First-principles data

RbMgIn$_{2}$Cl$_{5}$ (rubidium magnesium indium chloride) (#71) was studied in HSE06, where its calculated energy gap equals 3.94 eV.
PdSeO3 (C2/m) was studied in HSE06, where its calculated energy gap equals 2.19 eV. As measured, PdSeO3 (P21/m) has an optical gap of 2.71 eV (nanostructure, 2 layers, UV-vis absorption).
Within r²SCAN, Sr$_{3}$AlO$_{4}$F (#140) is found to have a calculated energy gap of 5.05 eV.
Within HSE06, C12H14N4NiO6 (P-1) is found to have a calculated energy gap of 3.43 eV.
Na$_{3}$Pr(BO$_{3}$)$_{2}$ (#14) was studied in HSE06 (remark: 4f levels left out), where its calculated energy gap equals 5.60 eV.
Within HSE06, Ba$_{2}$ZnSbAs (#11) is found to have a calculated energy gap of 0.84 eV.
La6MgGe2Se14 (P3) was studied in HSE06, where its calculated energy gap equals 2.18 eV.
Within HSE06, Ni$_{2}$ScGeO$_{6}$ (#1) is found to have a calculated energy gap of 2.16 eV.
Rh$_{2}$NiSi (rhodium nickel silicide) (#225) was studied in HSE06, where its calculated energy gap equals 0.00 eV.
Within HSE06, AgCu$_{7}$F$_{12}$ (silver copper fluoride) (#204) is found to have a calculated energy gap of 0.00 eV.
Within HSE06, Ca$_{3}$Rh$_{2}$H$_{12}$ (calcium rhodium hydride) (#164) is found to have a calculated energy gap of 3.86 eV.
Within HSE06, Mn$_{2}$I$_{5}$Cl (#6) is found to have a calculated energy gap of 0.09 eV.